First-principles data

## tetragonal Sc2MoZn [P4/mmm]
MACE-MPA-0 (machine-learned potential) results
remark: without LO-TO splitting
top zone-centre optical mode: 210 cm-1

## Ge3InGaTe6 [R3m], on the lattice of Ge3BiGaTe6
r2SCAN+rVV10 results
average nearest-neighbor distance ⟨dNN⟩: 2.831 Å
mean distance between the indium site and the 6 closest atoms: 2.981 Å

## tetragonal Ti2NbSi2 [P4/mbm]
GGA-PBEsol results
C33: 235.3 GPa
C44: 125.2 GPa
Hill-averaged Poisson ratio: 0.227
polycrystalline P-wave velocity: 7.716 km s⁻¹
vt (polycrystal): 4.587 km s⁻¹
Debye temperature from elastic wave velocities: 612.7 K

## 1T-PdSe2 [P-3m1], uniaxial strain ε = -1% along [0001]
DFT-LDA results
average volume per atom: 18.6 A^3/atom
experimental value: unstrained PdSe2 (Pbca): volume 21.20 Å³/atom (diffraction)